Simulation summary

crystal & symmetry & system & measured & functional & remark & result \\
\hline
Pb$_{2}$ZnF$_{6}$ & #139 & under 2.5 GPa & - & rVV10 & - & m$_{e}$* 0.84 mₑ \\
LaYS$_{3}$ & #156 & +1.2% [0001] uniaxial strain & - & DFT-PBE & - & strain energy 0.369 meV per atom; axial stress under uniaxial loading (tensile positive) 0.412 GPa \\
TiHfO4 & F-43m & -0.5% biaxial strain in the (001) plane & TiHfO4 (orthorhombic, Pbcn): optical gap = 3.42 eV (film, annealed, indirect allowed transition, XPS Hf:Ti 0.38:0.62, optical absorption) & DFT-r2SCAN & - & calculated energy band gap 4.6 eV \\
Li$_{2}$NbBiO$_{6}$ & #148 & +0.75% (0001) biaxial strain & - & DFT-PBE & - & out-of-plane strain ε$_{⊥}$ for the (0001) orientation -0.665 % \\
W$_{2}$Mo$_{2}$S$_{3}$Se$_{5}$ & #6 & - & - & r2SCAN+rVV10 & doubtful: it includes the strain energy of another functional's geometry & formation energy from the elements -0.8 eV atom⁻¹ \\
Sb & #123 & - & - & DFT (LDA) & doubtful & density of electronic states g(E) within roughly 0.4 eV on either side of the Fermi level 0.579 states/eV per atom \\
CrMoO$_{6}$ & #99 & - & - & WC & doubtful: it relaxed to a cell whose proportions differ from the given one's by over 8% & average volume per atom 13 Å^3/atom \\
InGa$_{4}$AlSb$_{6}$ & #156 & - & - & DFT-PBEsol & - & formation energy from the elements -0.1 eV atom⁻¹ \\
Sc$_{2}$InN$_{3}$ & #139 & - & - & DFT-PBEsol & - & elastic constant C$_{33}$ 337.0 GPa; elastic constant C$_{44}$ 137.3 GPa; VRH Poisson's ratio 0.229; longitudinal sound velocity v$_{l}$ (polycrystalline) 8.015 km/s; transverse elastic wave velocity in the polycrystal 4.751 km/s; θ$_{D}$ from elastic constants 690.3 K \\
ordered Sn$_{0.375}$Si$_{0.625}$ & #160 & - & - & PET-OMAD-S (machine-learned potential) & - & formation energy from the elements 0.1 eV atom⁻¹ \\
InH$_{2}$F & #123 & - & - & HSE03 & - & calculated energy band gap 0.0 eV \\
Ga$_{3}$P$_{2}$As & #156 & - & - & DFT-r2SCAN & doubtful: it includes the strain energy of another functional's geometry & formation energy from the elements -0.5 eV atom⁻¹ \\
ordered Ga$_{0.875}$In$_{0.125}$As & #6 & - & - & DFT-PBEsol & - & average volume per atom 23 Å^3/atom \\
BaZrTe6 & Amm2 & +1.5% biaxial strain in the (001) plane & - & PBE+D3(BJ) & - & a-axis length 4.365 Å; b 4.379 Å; c-axis lattice parameter 25.81 Å; mass density 6.692 g/cm³; mean NN distance 3.106 Å; shortest Zr–neighbor distance in the first coordination shell 2.925 Å \\
SrHfCo2Ga10 intermetallic & Pmmm & - & - & DFT-PBE & - & density of electronic states g(E) within roughly 0.4 eV on either side of the Fermi level 0.366 states/eV per atom \\
wurtzite HgS & - & cell parameters taken from CdS & unstrained HgS (cinnabar (alpha), P3121): band gap = 2.1 eV (direct) & PBE0 & - & calculated minimum direct band gap 1.141 eV \\
ordered CoGe$_{0.25}$Si$_{0.75}$ & #146 & - & - & PET-OMat-S (machine-learned potential) & - & average volume per atom 11 Å^3/atom \\
Pd2GeSi & P21/m & - & - & LAK & - & calculated energy band gap 0.0 eV \\
Ca$_{2}$P & #166 & -0.5% (0001) biaxial strain & - & LAK & - & density of electronic states g(E) within roughly 0.2 eV on either side of the Fermi level 0.444 states/eV per atom; average electron speed at the Fermi level 3.873 10⁵ m/s \\
SnTe & #166 & - & SnTe (Fm-3m): formation enthalpy = -60.7 kJ/mol, or -0.315 eV/atom (298 K) & rev-vdW-DF2 & - & formation energy from the elements -0.2 eV atom⁻¹ \\
Mg$_{2}$ZrSiO$_{6}$ & #146 & - & - & SevenNet-0+D3(BJ) (machine-learned potential) & - & G$_{Hill}$ 83.51 GPa; VRH Young's modulus 210.5 GPa; elastic constant C$_{11}$ 319.9 GPa; elastic constant C$_{12}$ 138.9 GPa; elastic constant C$_{13}$ 71.83 GPa; elastic constant C$_{33}$ 185.9 GPa \\
Hf$_{2}$Ta$_{3}$C$_{5}$ & #166 & -0.5% [1$\bar{1}$00] uniaxial strain & - & PW91 & - & density of electronic states g(E) within roughly 0.2 eV on either side of the Fermi level 0.254 states/eV per atom \\
ordered Ga$_{0.2}$Al$_{0.8}$N & #44 & - & - & DFT (LDA) & - & formation energy from the elements -1.7 eV atom⁻¹ \\
La2O3 & P-3m1 & +2.4% biaxial strain in the (10-10) plane & unstrained La2O3 (Ia-3): volume = 18.62 Å³/atom (diffraction) & r2SCAN+D4 & - & average volume per atom 17 Å^3/atom \\